Simulation summary

Calculations on the (11-20) surface of Ge3SSeTe [P3m1] (7.9 Å film) with r²SCAN yield an electron affinity of 3.93 eV. Calculations on the (001) surface of metallic silver (Ag) (16.0 Å film) with LDA yield a density of states within about 0.2 eV of the Fermi level of 0.253 states/eV per atom. With LDA, we obtain for RuGa3 [P42/mnm] a lattice constant a of 6.392 Å, a lattice constant c of 6.616 Å, a density of 7.625 g/cm³, a mean distance to the nearest neighbour of 2.418 Å and a shortest distance between two atoms of 2.407 Å. Experimentally, it has a = 6.473, c = 6.706 Å (diffraction). Calculations on the (010) surface of InGaAlBSb4 [#8] (6.4 Å film) with GGA-PBE yield a surface energy of 0.33 J/m². With LDA, we obtain for V_{Zn} (q = 0) in MgZnO2 [#115] (32-atom cell) a mean outward shift of the defect site's first shell of neighbours of 0.236 Å and a largest shift of a host atom of 0.240 Å. With GGA-PBEsol, we obtain for the (100) surface of hafnium titanate (HfTiO4) [#113] (4.7 Å film) a surface energy of 1.02 J/m². Calculations on InScGaN3 [#8] with MACE-MPA-0 (machine-learned potential) yield a formation energy of -0.68 eV per atom. Calculations on S_{Br} in a sheet of InBiPBr (under +2% of biaxial strain in its plane, 25% S) with GGA-PBEsol (remark: doubtful) yield a work function of 5.29 eV. Calculations on the (010) surface of zinc germanium dinitride (ZnGeN2) [#14] (12.7 Å film) with GGA-PBEsol yield a calculated band gap of 1.48 eV. Experimentally, bulk ZnGeN2 (beta-NaFeO2-type orthorhombic, Pna21) has a band gap of 3.4 eV (powder, UV-vis diffuse reflectance). Calculations on RuNiSi2 [#31] with GGA-PBE yield a formation energy of -0.59 eV per atom. With GGA-PBE, we obtain for C_{N} in Mg4TiN4 [#215] (12.5% C) a net spin moment of the cell of 1 μB and a largest spin moment on one atom of 0.328 μB. Calculations on the (110) surface of Pb2SSe [P4mm] (12.3 Å film) with r²SCAN yield an electron affinity of 3.06 eV. Calculations on the (110) surface of gallium monoarsenide (GaAs) (4.1 Å film) with rSCAN (remark: doubtful: it includes the strain energy of another functional's geometry) yield a surface energy of 0.56 J/m². Experimentally, it has a surface energy of 0.73 J/m² (single crystal, (110) face, indentation bend fracture). With GGA-PBE, we obtain for V_{O} (q = 0) (4-fold site) in post-perovskite calcium iridate (30-atom cell, from the pure elements) a formation energy of 3.51 eV. Calculations on the (110) surface of zinc-blende aluminium nitride (7.8 Å film) with GGA-PBEsol (remark: doubtful: it includes the strain energy of another functional's geometry) yield a surface energy of 2.40 J/m². Calculations on the (110) surface of zinc-blende ZnS (15.1 Å film) with PBE0@PBE yield a calculated smallest direct gap of 4.279 eV. As measured, bulk ZnS (β, F-43m) has a band gap of 3.66 eV. Calculations on copper(I) chromite (CuCrO2) [#12] with GGA-PBEsol yield a largest spin moment on one atom of 2.661 μB. In experiments on CuCrO2 (R-3m), the ordered moment is 2.8 μB (for Cr, give or take 0.2, the largest moment of an elliptical helix, at 5 K, by neutron diffraction, on a single crystal). Calculations on eta-AuSn4 [#68] with GGA-PBE yield a volume of 26.2 Å³ per atom. As measured, AuSn4 (Aea2) has a volume of 24.84 Å³/atom (diffraction). Calculations on Pb3SSeTe [#156] with GGA-PBE yield a formation energy of -0.49 eV per atom. With r²SCAN, we obtain for Re substituting for W in tetragonal WSi2 [I4/mmm] (1 in 9) (remark: doubtful: it includes the strain energy of another functional's geometry) a substitution energy of 0.14 eV. Calculations on GeSi4C [#156] with GGA-PBEsol yield a density of states within about 0.4 eV of the Fermi level of 0.147 states/eV per atom. Calculations on InGaAl2P4 [#156] with SevenNet-0 (machine-learned potential) yield a volume of 22.1 Å³ per atom. With GGA-PBE, we obtain for Ge_{Hf} (q = 0) (4-fold site) in Hf3Ge3N8 [#44] (28-atom cell) a mean outward shift of the defect site's first shell of neighbours of -0.080 Å and a largest shift of a host atom of 0.110 Å. With MACE-MPA-0 (machine-learned potential), we obtain for the (001) surface of tetragonal scheelite bismuth vanadium tetraoxide [#88] (5.8 Å film) a surface energy of 0.29 J/m². With GGA-PBE, we obtain for PtMo3Te4Se4 [#6] (remark: doubtful: it includes the strain energy of another functional's geometry) an energy of mixing from PtMo3Te8 and PtMo3Se8 in the Pmm2 structure of 2.432 meV/atom. With PBE0@PBE, we obtain for the (001) surface of rock-salt PbSe [Fm-3m] (12.4 Å film) an electron affinity of 3.12 eV. In the lab, PbSe (Fm-3m) shows an electron affinity of 4.2 eV. Calculations on the (10-10) surface of wurtzite mercury(II) telluride (12.0 Å film) with GGA-PBEsol yield an ionization potential of 4.87 eV. Experiment gives HgTe (F-43m) an ionisation energy of 5.5 eV (photoelectric threshold). With HSE, we obtain for the (010) surface of In2Ga2AlP5 [#44] (7.9 Å film) a calculated smallest direct gap of 2.277 eV. Calculations on Au_{Co} in CoAl3 [#123] (1 in 8) with r²SCAN yield a lattice constant a of 2.745 Å, a lattice constant c of 7.458 Å, a mean distance from the doped site to its 12 nearest neighbours of 2.650 Å and a change in volume per atom of 1.911 %. With GGA-PBE, we obtain for a (110)-oriented slab of iron rhodium (FeRh) (about 10 Å thick) a net magnetic moment of 2.12 μB per atom. With GGA-PBE, we obtain for the (100) surface of NaAlGe [P4/nmm] (4.2 Å film) (remark: doubtful: it includes the strain energy of another functional's geometry) a surface energy of 0.56 J/m². With GGA-PBE, we obtain for the (11-20) surface of ZrTaNb2N4 [P3m1] (7.5 Å film) a work function of 3.84 eV.